Computed values

compound, space group, theory, remark, volume [Å³ per atom], measured
Sr-Mg-Ag compound SrMg2Ag4, No. 139, MS-B86bl, -, 21.6, -
HfCoSi2 (hafnium cobalt silicide), No. 63, DFT-PBEsol, -, 14.1, -
PdAu3In2, C2/m, PET-MAD-S 1.6 (machine-learned potential), -, 18.6, -
W2MoSe3STe2, Cm, PET-OMAD-S+D3(BJ) (machine-learned potential), -, 19.7, -
In-Ga-Bi compound InGa2Bi3, No. 10, MACE-MPA-0 (machine-learned potential), doubtful, 27.6, -
Sr2AuCu, P21/m, vdW-DF, -, 30.8, -
BiSbSeTe2, No. 160, rev-vdW-DF2, -, 31.7, -
PtCu5, C2/m, DFT-PBEsol, -, 12.1, -
Au-Ag-In-Sn compound Au2Ag8InSn, No. 2, DFT-PBEsol, -, 17.5, -
RbHgTlCl6, P312, DFT-PBEsol, -, 32.2, -
Al2BNP2, No. 8, DFT (r2SCAN), -, 13.9, -
LaCuSO, No. 160, MACE-MPA-0 (machine-learned potential), -, 22.9, LaCuSO (P4/nmm): volume 17.00 Å³/atom (diffraction)
TiWMo2Se4Te4, Cm, r²SCAN+D3(BJ), -, 23.2, -
Y6AsN2S2, No. 12, DFT-PBEsol, -, 19.8, -
Ti-Nb compound Ti5Nb, No. 38, DFT (r2SCAN), -, 17.4, -
ordered MoSSe0.5Te0.5, No. 8, rev-vdW-DF2, -, 20.6, -
CoRhF6 (cobalt rhodium fluoride), No. 148, r²SCAN+rVV10, -, 11.5, -
Ni4ZrTi3, I4/mmm, EAM (force field), doubtful, 14.4, -
Y-Cu-Al-Ga compound Y2Cu3AlGa, No. 8, PET-MAD-S 1.6 (machine-learned potential), -, 18.0, -
Ca6SeTe5, No. 12, SOGGA11, -, 31.8, -
ordered Ca4Mg0.5Zn2.5, No. 38, DFT-PBEsol, -, 27.3, -
Sc3HfC2S2, No. 156, DFT (r2SCAN), -, 15.2, -
Ti-In-Sn compound TiInSn, No. 11, DFT-PBEsol, -, 20.2, -
CuCoSi, P-62m, DFT (r2SCAN), -, 11.4, -
NbPtS3Te, No. 6, BEEF-vdW, -, 21.8, -
RuCo3Cu4Au, Imm2, DFT (r2SCAN), -, 12.4, -
Ag-In compound Ag4In5, No. 12, DFT (r2SCAN), -, 22.1, -
Cs2PbCl2IBr, No. 42, DFT (r2SCAN), -, 43.1, -
Cr-Rh compound CrRh5, No. 38, DFT-PBEsol, -, 13.1, -
Ti3GaO6 (titanium gallium oxide), No. 146, DFT (r2SCAN), -, 10.4, -
NiAgCu5, R3m, EAM (force field), -, 12.7, -
Hf2PtSe4S2, No. 8, r²SCAN+D3(BJ), -, 23.1, -